diiron silicide (Fe2Si) [No. 164], +1.6% uniaxial strain along [0001]
functional: WC
net magnetization: 0.67 μ_B/atom

VMnAl2 [No. 123], -1.5% biaxial strain in the (001) plane
functional: DFT (r2SCAN)
net magnetization: 0.82 μ_B/atom

Ni5B2 [No. 65], spins ferromagnetic
functional: DFT (LDA)
net magnetization: 0.08 μ_B/atom

MnGeSe4 [No. 10], spins alternating (100) planes
functional: hybrid DFT (HSE06)
net magnetization: 0.00 μ_B/atom

Fe2CoPd9 [P4/mmm], +4.5% shear strain between [001] and [100]
functional: DFT (PBEsol)
net magnetization: 0.97 μ_B/atom

VO2 [Pbcn]
functional: LAK
net magnetization: 0.33 μ_B/atom

CuCr2Te4 [No. 227], spins parallel
functional: LDA (VWN)
net magnetization: 0.76 μ_B/atom
expt.: CuCr2Te4 (spinel, Fd-3m): saturation moment per atom = 0.704 μB (4 K)

BaTaCoO6 [No. 149], spins up-up-down
functional: optB86b-vdW
net magnetization: 0.07 μ_B/atom

Tl2VCl5Br [No. 107]
functional: MS-B86bl
net magnetization: 0.11 μ_B/atom

CrAsS2 [No. 12], on the lattice of CrSbS2
functional: DFT (r2SCAN)
net magnetization: 0.00 μ_B/atom

ScNiCr2O6 [No. 146]
functional: DFT (LDA)
remark: not the ground state
net magnetization: 0.69 μ_B/atom

MnFe6Ge [P-6m2], +2.4% uniaxial strain along [11-20]
functional: DFT (PBEsol)
remark: doubtful
net magnetization: 0.78 μ_B/atom

MnCu3Al2 [No. 123]
functional: DFT (PBEsol)
remark: not the ground state
net magnetization: 0.59 μ_B/atom

CaNiO2 [No. 123]
functional: r²SCAN-L
net magnetization: 0.06 μ_B/atom

L12-ordered CoPt3, -1% biaxial strain in the (110) plane
functional: PBEsol+SOC
net magnetization: 0.66 μ_B/atom
expt.: unstrained Co0.25Pt0.75 (Pm-3m): saturation moment per atom = 0.61 μB

layered perovskite Sr2VO4, -1.5% biaxial strain in the (100) plane
functional: DFT (PBEsol)
net magnetization: 0.12 μ_B/atom